With GGA-PBE, we obtain for Ru5Ni3Ge2Si2 (Pm, No. 6) a D(E) averaged from about 0.4 eV below to about 0.4 eV above E_F of 0.794 states/eV per atom.

With GGA-PBEsol, we obtain for the (100) surface plane of TiSiO4 (titanium orthosilicate) (Cmmm, No. 65) (12.6 Å thick film) a valence band maximum below the vacuum level of 7.62 eV.

Calculations on titania-B with LAK (remark: doubtful: it includes the strain energy of another functional's geometry) yield an E_form of -3.42 eV atom⁻¹. Experiment gives TiO2 (phase not stated) a formation enthalpy of -944.7 kJ/mol (298 K).

With HSEsol, we obtain for wurtzite boron monophosphide(11-20) (P6_3mc, No. 186) (9.5 Å thick film) a calculated minimum direct band gap of 2.402 eV. As measured, BP (F-43m) has a smallest direct gap of 4.25 eV (film, photo- and electroreflectance).

With PBE0, we obtain for ordered Cd0.5Zn0.5In2O4 (I-4m2, No. 119) a calculated widest DOS gap near the Fermi level E_F of 3.471 eV and a calculated energy gap between occupied and unoccupied states of 3.471 eV.

Calculations on tin replacing arsenic in cubic aluminium arsenide (1 out of 16) with PET-OMat-S (machine-learned potential) yield a substitution energy E_sub of 2.25 eV.

With GGA-PBE, we obtain for a neutral Y vacancy in LaYAl2O6 (R32) (40-atom cell, from the pure elements) a formation energy E_f of 11.61 eV.

Calculations on neutral antisite vanadium on the tantalum sublattice in VNbTaN3 (Amm2, No. 38) (30-atom cell, chemical potentials of the pure elements) with GGA-PBE yield a formation energy E_f of 0.04 eV.